Computed values

Calculations on Au$_{6}$LuY (Pmm2, no. 25) with r²SCAN yield a density of 15.44 g/cm³, a mean distance to the nearest neighbour of 2.937 Å, a lattice constant a of 4.982 Å, a lattice constant b of 6.139 Å, a lattice constant c of 5.085 Å and a mean distance from Y to its 12 nearest neighbours of 3.034 Å. With MACE-MPA-0 (machine-learned potential), we obtain for Cu$_{3}$Cd$_{2}$Si (P6$_{3}$/mmc, no. 194) a shear modulus (Hill average) of 41.84 GPa, a Young's modulus (Hill average) of 110.2 GPa, an elastic constant C11 of 142.1 GPa, an elastic constant C12 of 67.83 GPa, an elastic constant C13 of 69.35 GPa and an elastic constant C33 of 217.5 GPa. With HSE06, we obtain for a neutral O vacancy (site 2 of 3) in SrHfV2O8 (P-1) (36-atom cell) a calculated gap between filled and empty levels of 2.522 eV. With r²SCAN, we obtain for the (010) facet of AlIn$_{5}$ (Cmmm, no. 65) (13.2 Å thick film) a work function of 4.28 eV. With HSE06, we obtain for the (010) facet of MnBiSe$_{3}$ (P2$_{1}$/m, no. 11) (3.6 Å thick film) a largest spin moment on one atom of 3.965 μB. Calculations on the (110) facet of BeSr$_{3}$N$_{2}$O (P4/mmm, no. 123) (5.3 Å thick film) with HSE06 yield a calculated smallest direct gap of 1.687 eV. With HSE06, we obtain for WTi$_{4}$Hf (Cmmm, no. 65) a density of states within about 0.4 eV of the Fermi level of 0.827 states/eV per atom and an energy of mixing from Ti5W and Hf5W in the Cmmm structure of 11.38 meV/atom. Calculations on the Zr$_\text{La}$ defect in Bi$_{5}$HfLa$_{3}$ (P6$_{3}$/mcm, no. 193) (1 of 12 replaced) with vdW-DF (remark: doubtful) yield a density of states within about 0.4 eV of the Fermi level of 0.375 states/eV per atom. With r²SCAN, we obtain for CoRh$_{2}$ScC (P4/mmm, no. 123) a lattice constant a of 4.094 Å and a lattice constant c of 3.754 Å. Calculations on the B$_\text{C}$ defect (next to 3 Ni and 6 Ti) in NiTiC (P$\bar{6}$2m, no. 189) (1 of 9 replaced) with SOGGA yield a substitution energy of -0.35 eV. Calculations on a neutral Tl interstitial in TlNiGaF6 (P312) (27-atom cell) with DD-RSH-CAM yield a calculated widest gap near the Fermi level of 4.880 eV, a calculated gap between filled and empty levels of 0.000 eV, a net spin moment of the cell of 5 μB and a largest spin moment on one atom of 1.873 μB. Calculations on a (11$\bar{2}$0)-oriented film of CuO$_{2}$Br (approximately 9 Å thick, indexed in the unit cell of the ordered structure) with r²SCAN (remark: doubtful) yield a work function of 5.97 eV. Calculations on a neutral Ca vacancy in CaIn6Sn (P4/mmm) (32-atom cell, from the pure elements) with PBEsol yield a defect formation energy of 1.84 eV. With GW (G0W0 from PBEsol), we obtain for NaLiTe (Pnma) a calculated smallest direct gap of 3.528 eV. With HSE06+D3, we obtain for WMoS4 (Pc) a calculated band gap of 1.64 eV. Measurements on WMoS4 (alloy, P63/mmc) find a band gap of 1.4 eV (photoluminescence at ambient conditions). With HISS, we obtain for the neutral V$_\text{Pt}$ defect in Cu$_{3}$Pt$_{2}$ (P4$_{2}$/m, no. 84) (40-atom supercell) a density of states within about 0.4 eV of the Fermi level of 0.303 states/eV per atom. With SOGGA, we obtain for a neutral Ag-on-Ir antisite in IrCo3Ag3Cu (P-4m2) (32-atom cell, from the pure elements) (remark: doubtful: it includes the strain energy of another functional's geometry) a defect formation energy of -0.76 eV. With r²SCAN, we obtain for the neutral Si$_\text{Mg}$ defect in IrMg$_{2}$Si$_{2}$ (P4/mbm, no. 127) (40-atom supercell, elemental reference states) (remark: doubtful: it includes the strain energy of another functional's geometry) a defect formation energy of 1.31 eV. Calculations on Al$_{2}$CoLaMg (P4/mmm, no. 123) with r²SCAN yield a lattice constant a of 4.573 Å and a lattice constant c of 4.762 Å. Calculations on the (100) facet of GaRhLa (P4/nmm, no. 129) (4.3 Å thick film) with r²SCAN yield a work function of 3.34 eV. With LDA, we obtain for a neutral Al-on-Pt antisite (next to 1 Al, 2 Ge, 4 Pt and 4 Sc) in Sc2Pt4AlGe (Amm2) (24-atom cell) a density of states within about 0.4 eV of the Fermi level of 0.365 states/eV per atom. With PBEsol, we obtain for a (110)-oriented film of SnAs (ca. 12 Å thick, outermost tin exchanged for germanium) a work function of 4.81 eV. With HSE06, we obtain for Cu substituting for Ni in IrRhNi2Al4 (P4/mmm) (1 in 8) a substitution energy of 0.86 eV. With PET-OMat-S (machine-learned potential), we obtain for K$_{4}$Cs$_{4}$TeSe$_{3}$ (I4mm, no. 107) an energy of formation of -1.07 eV per atom.